DFT results

TPSS gives ZrSi5N8 [I-4, tetragonal] a calculated widest gap near the Fermi level of 3.409 eV and a calculated gap between filled and empty levels of 3.409 eV.
PBE+rVV10L gives a neutral Li interstitial in LiHS [Ama2] (48-atom cell) a calculated widest gap near the Fermi level of 3.237 eV and a calculated gap between filled and empty levels of 0.000 eV.
HSE gives a substitutional Ge impurity at the P site (site 1 of 3) in ordered AlP0.75Sb0.25 [R3m, rhombohedral] (site fraction 1/12) a calculated widest gap near the Fermi level of 0.350 eV, a calculated gap between filled and empty levels of 0.000 eV and a largest spin moment on one atom of 0.130 μB.
PW91 predicts that a neutral Cu interstitial in ordered GaP0.5As0.5 [Cm, monoclinic] (biaxially strained by -0.75% in the (11-20) plane ({110} in cubic notation), cell of 36 atoms) has a calculated widest gap near the Fermi level of 0.753 eV and a calculated gap between filled and empty levels of 0.000 eV. When undoped GaP0.5As0.5 (alloy, F-43m) is measured, the band gap is 2.0 eV (300 K).
GGA-PBEsol gives a neutral native O interstitial in rutile SnO2 (24-atom simulation cell) a calculated widest gap near the Fermi level of 0.981 eV and a calculated gap between filled and empty levels of 0.981 eV. As measured, undoped SnO2 (P42/mnm) has a band gap of 3.6 eV (300 K, optical).
r2SCAN+rVV10 gives a neutral native Ga interstitial in InGaSSe [P-6m2, hexagonal] (32-atom simulation cell) a calculated widest gap near the Fermi level of 0.991 eV and a calculated gap between filled and empty levels of 0.000 eV.
HSE gives a neutral Bi-site vacancy (next to 4 Se and 2 Te) in a sheet of BiSbSeTe2 (20-atom simulation cell) a calculated widest gap near the Fermi level of 1.019 eV and a calculated gap between filled and empty levels of 0.000 eV.
HSE06@PBE gives ordered Ga0.25Al0.75N [P-43m, cubic] a calculated widest gap near the Fermi level of 4.680 eV and a calculated gap between filled and empty levels of 4.680 eV. In experiments on Ga0.25Al0.75N (alloy, wurtzite, P63mc), the band gap is 5.25 eV (film, 300 K, deep-UV photoluminescence).